DFT results

## CsTi₃Sb₄Te (P6/mmm)
r2SCAN+rVV10 results
net magnetization: 0.0 μB/atom

## InP₃ (indium triphosphide) (R3̄m), (0001) surface plane
the study of adsorption in HSE06+D4 (starting from r2SCAN+rVV10's structures) results
ΔE_ads of H (HSE06-D4): -0.07 eV
CH₃ adsorption energy (HSE06+D4): 0.16 eV
HSE06+D4 adsorption energy difference ΔE_H* − ΔE_CH₃*: -0.23 eV

## CuCdGeO₄ (P2₁/c)
hybrid DFT (HSE06) results
calculated band gap: 3.3 eV

## Sn₄Nb₈W₅O₃₉ (P4)
DFT (r2SCAN) results
mass density: 5.88 g/cm3
ΔE vs. competing phases: 26 meV/atom
cohesive energy: 6.31 eV/atom

## LuScO₃ (lutetium scandate) (P6₃cm), ion: Cu, by: interstitial, directions: 1
a search for hops corrected in HSE06 (with a learned potential, which alone relaxed some or all structures) results
Em (Cu_i, lowest-barrier path, HSE06): 0.69 eV

## MnTa15O41 (C2)
DFT (r2SCAN) results
formation energy: -2.9 eV/atom

## ordered Ba₀.₂₅Sr₀.₇₅TiO₃ (Im3̄m)
hybrid DFT (HSE06) results
calculated Eg (with SOC): 3.31 eV
mass density: 5.42 g/cm3
ΔE vs. competing phases: 6 meV/atom
experimental value: Ba0.25Sr0.75TiO3 (alloy, Pm-3m): band gap = 3.4 eV (film, UV-vis spectrophotometry)

## SrY4Si3O13 (P-3)
DFT (r2SCAN) results
net magnetization: 0.0 μB/atom

## B₂SO₆ (P2₁/c)
r2SCAN+rVV10 results
formation energy: -2.0 eV/atom

## Bi₃InS₆ (R3m), interstitial H (Hᵢ)
the study of a defect in DD-RSH-CAM (with r2SCAN+rVV10's lattice and size correction) results
formation energy of interstitial H⁺ with the Fermi level at the valence band maximum (DD-RSH-CAM, H₂ gas reference): -0.10 eV

## Co₅Pt₄ (I4/mmm)
DFT (r2SCAN) results
mass density: 15.23 g/cm3
ΔE vs. competing phases: 23 meV/atom
cohesive energy: 5.26 eV/atom
DOS at the Fermi level: 0.78 per eV per atom

## Rb₂Na(202̄3) surface (P6₃/mmc)
r2SCAN+rVV10 results
surface formation energy: 0.1 J/m^2